Calculated properties

* Pt₅AgSi (P4/mmm, No. 123): r²SCAN bulk modulus 217 GPa
* Ti3Co2Au3 (P-62m): WC (remark: doubtful: it includes the strain energy of another functional's geometry) energy of formation -0.45 eV/atom
* Pt₁₂Ni₂Ru (I4/m, No. 87): PBEsol energy of formation -0.01 eV/atom
* Cs₂ReF₂I₄ (I4/mmm, No. 139): BEEF-vdW (remark: doubtful) hole mass (harmonic mean over directions) 3.842 m_e
* β-Li3PO4 (Pmn21), -2% uniaxial strain along [100]: HSE06 calculated smallest direct gap 7.954 eV; vs measured: unstrained Li3PO4 (Pnma): optical gap = 8.37 eV (single crystal, 78 K, optical absorption edge at K = 100 cm-1)
* Hf₂Ru₃N₅ (I4/mmm, No. 139): SCAN (remark: doubtful: it includes the strain energy of another functional's geometry) energy of formation -0.48 eV/atom
* FeCo₇ (Cmmm, No. 65): MEAM (force field) (remark: without LO-TO splitting) top optical phonon 302 cm-1
* Gd2MoO6 (I-42m), at 12 GPa: PBEsol net moment 1.56 μB/atom
* Ba₂LuBiO₆ (C2/m, No. 12): PBEsol+D3(BJ) energy relative to the R-3 structure -0.32 meV/atom
* C₂H₉N₄O₄P (Cc, No. 9): HSE06+D3 (remark: doubtful) hole mass (harmonic mean over directions) 5.168 m_e
* Ge2H7N3O2 (P-1): rVV10 mean electron mass 1.35 m_e
* SrV2MoO8 (C2/m): PBEsol+U largest spin moment on one atom 1.199 μB
* B₂SbAs (P-4m2, No. 115): PBEsol mean electron mass 0.32 m_e
* Zr₄Nb₄Mo (I4/mmm, No. 139): r²SCAN density of states within about 0.2 eV of the Fermi level 1.414 states/eV per atom
* PdAu₂ (C2/m, No. 12), -3.6% uniaxial strain along [010]: r²SCAN lattice constant a 9.129 Å, lattice constant b 3.926 Å, lattice constant c 5.839 Å, density 16.69 g/cm³, mean distance to the nearest neighbour 2.825 Å, shortest distance from Pd to its first shell of neighbours 2.816 Å
* Cs2SnI6 (Fm-3m): DD-RSH-CAM calculated band gap 1.77 eV